crystal	symmetry	case	functional	remark	volume [Å³ per atom]	experiment
Hf2TiCN2	Imm2	+2.25% biaxial strain in the (001) plane	r2SCAN meta-GGA	-	11.6	-
beta-silicon nitride	-	-0.8% (0001) biaxial strain	GFN1-xTB (tight binding)	-	11.2	unstrained Si3N4 (P63/m): volume = 10.39 Å³/atom (150 K, diffraction)
SnGeSSe	P3m1	-	SevenNet-l3i5 (machine-learned potential)	-	26.5	-
CaFe2Se4	Fd-3m	-	DFT (PBE)	not the ground state	22.2	-
hcp silver	P63/mmc	uniaxially strained by -0.5% along [0001]	EAM (force field)	-	17.2	unstrained Ag (P63/mmc): volume = 17.81 Å³/atom (diffraction)
C15 CaPd2	Fd-3m	-	PET-MAD-S 1.6 (machine-learned potential)	-	19.0	-
WRe	Cmmm	-1% (100) biaxial strain	EAM (force field)	-	14.7	-
fcc calcium	-	-	RPBE	-	44.4	volume = 43.63 Å³/atom (299 K, diffraction)